Computed values

At the rVV10 level, a sheet of Mo2S3Se (Pm) (2 layers) shows an electron band mass of 0.53 m_0. According to DFT-PBEsol, orthorhombic Hf4CN (Cmmm) has a lowest q = 0 optical phonon frequency ν_opt (minus sign if imaginary) of 44.85 cm^-1. According to DFT-PBE, a (110)-oriented surface of tetragonal FeCo2Ni2 (I4/mmm) (5.3 Å thick) has a magnetic moment of 1.54 μ_B/atom. At the MACE-MPA-0 (machine-learned potential) level, orthorhombic WMo (Amm2) shows a ΔHf of 0.00 eV per atom. According to DFT (r2SCAN), a (001)-oriented surface of bcc iron (8.5 Å thick) has an average DOS within approximately ±0.2 eV of the Fermi level of 0.580 states/eV per atom, a spin polarization P close to the Fermi level of -56.94 % and a largest atomic spin magnetic moment of 3.155 Bohr magnetons. According to HSE06@PBE, monoclinic BiSbSTe2 (Cm) has a calculated minimum direct band gap of 0.455 eV. At the PBE+D3(BJ) level, a two-dimensional structure of monoclinic TaWS3Se (C2/m) (1L nanosheet) shows a mean nearest-neighbour distance of 2.449 angstrom, a thickness between the outermost atoms of 3.290 angstrom, an a of 3.276 angstrom and a b-axis length of 5.679 angstrom. According to DFT-PBE, triclinic Sn2SiGeO8 (P1) has a mixing energy relative to SnSiO4 and SnGeO4 in the C2 structure of 6.073 meV per atom. According to DFT-PBE, a neutral Ti vacancy (V_Ti) in trigonal TiWN (P3m1) (pure-element reservoirs, 27-atom supercell) has an energy of formation of 3.16 eV. According to LAK, Sc8AlInN10 (P2/m) (remark: doubtful: it includes the strain energy of another functional's geometry) has a ΔHf of -1.73 eV per atom. At the HSE06@PBE level, the (110) surface of BiTaO4 (I41/amd) (7.9 Å film) shows a VBM depth below vacuum of 8.24 eV. At the SevenNet-0 (machine-learned potential) level, a (11-20)-oriented surface of trigonal GaAlP2 (P3m1) (5.8 Å thick) shows a surface energy per unit area of 0.72 J m-2. According to DFT-PBE, a (001)-oriented surface of eta-AuSn4 (Ccce) (13.0 Å thick) (remark: doubtful: it includes the strain energy of another functional's geometry) has a surface energy per unit area of 0.43 J m-2. At the r2SCAN+D3(BJ) level, monoclinic Al5InP4As2 (Cm) (remark: doubtful: it includes the strain energy of another functional's geometry) shows a ΔHf of -0.60 eV per atom. According to DFT-PBE, the (100) surface of rutile VO2 (P42/mnm) (4.6 Å film) has an average DOS within approximately ±0.2 eV of the Fermi level of 0.417 states/eV per atom, a spin polarization P close to the Fermi level of 99.63 % and a largest atomic spin magnetic moment of 0.785 Bohr magnetons. According to DFT-PBE, a (010)-oriented surface of orthorhombic PZT 50/50 (Amm2) (12.0 Å thick) has a calculated band gap of 2.43 eV. According to hybrid DFT (HSE06), rhombohedral ScInAl2O6 (R3) has a calculated band gap of 5.03 eV. According to PET-OMat-S (machine-learned potential), trigonal GaAlPSb (P3m1) has a c44 of 24.31 GPa, a Poisson's ratio (Voigt–Reuss–Hill average) of 0.284, an empirically predicted hardness HV of 4.375 GPa, a polycrystalline longitudinal sound velocity of 4.864 km/s, a vt (polycrystal) of 2.671 km/s and a θD from elastic constants of 301.2 K. Experimentally, CrSb (P63/mmc) has a formation enthalpy of -6 kJ/mol (give or take 0.028, at 298 K, by direct synthesis calorimetry). According to PET-OMat-S (machine-learned potential), NiAs-type CrSb (P63/mmc) has a ΔHf of 0.11 eV per atom. In experiments on unstrained GaN (hexagonal (C6v)), the band gap is 3.5 eV (single crystal, direct). At the hybrid DFT (HSE06) level, orthorhombic gallium nitride (Cmc21) (ε_biaxial = -1.2%, strain plane (11-20)) shows a calculated width of the largest electronic gap close to EF of 3.344 eV and a calculated E_LUMO − E_HOMO of 3.344 eV. According to PBE+D3(BJ), a (110)-oriented surface of alpha-copper indium diselenide (10.2 Å thick) (remark: doubtful: it includes the strain energy of another functional's geometry) has a surface energy per unit area of 0.57 J m-2. At the DFT (r2SCAN) level, a neutral Ge interstitial (Ge_i) in orthorhombic Si4C3Ge (Amm2) (calculated in a cell of 48 atoms) shows a maximum change in position of a host atom of 1.278 angstrom. According to DFT (r2SCAN), triclinic Al3In3P5As (P1) has a calculated band gap of 1.86 eV. At the DFT (r2SCAN) level, a neutral Cs vacancy in CsOs2O6 (I41/amd) (36-atom cell, from the pure elements) shows an energy of formation of 4.12 eV. According to PBE+D3(BJ), monoclinic Hf2ZrS6 (C2/m) has an a of 18.75 angstrom, a b-axis length of 3.612 angstrom, a lattice constant c of 5.742 angstrom, a ρ of 5.470 g cm⁻³, a mean nearest-neighbour distance of 2.537 angstrom and a lattice angle β of the conventional cell of 90.02 deg. According to DFT-PBEsol, a (110)-oriented surface of tetragonal copper indium telluride (I-42d) (8.7 Å thick) has a surface energy per unit area of 0.37 J m-2. According to SevenNet-0+D3(BJ) (machine-learned potential), orthorhombic Ga2AlSb3 (C2221) has an atomic volume of 29.0 Å3/atom. At the DFT-PBE level, a neutral Al-on-Ga antisite in Zr4GaAlC2 (P-6m2) (32-atom cell) shows a mean radial shift ⟨Δr⟩ of the defect's first neighbours (negative if inward) of 0.008 angstrom and a maximum change in position of a host atom of 0.087 angstrom. Experiment gives bulk Ga2PAs (alloy, F-43m) a band gap of 2.0 eV (300 K). At the HSE06@PBE level, a (11-20)-oriented surface of trigonal Ga2PAs (P3m1) (3.9 Å thick) shows a calculated band gap of 2.58 eV. At the WC level, a (11-20)-oriented surface of trigonal Cd2AsCl (P3m1) (4.4 Å thick) shows a VBM depth below vacuum of 5.58 eV. According to DFT-PBEsol, a Bi-on-Te substitution (Bi_Te) in cubic beryllium telluride (F-43m) (1-in-16 replacement) (remark: doubtful) has a ΔE_sub of 2.20 eV. At the DFT-PBEsol level, a (11-20)-cut slab of CdHgTe2 (≈7-Å-thick layer, film plane {110} in the underlying cubic frame) shows a VBM depth below vacuum of 5.15 eV.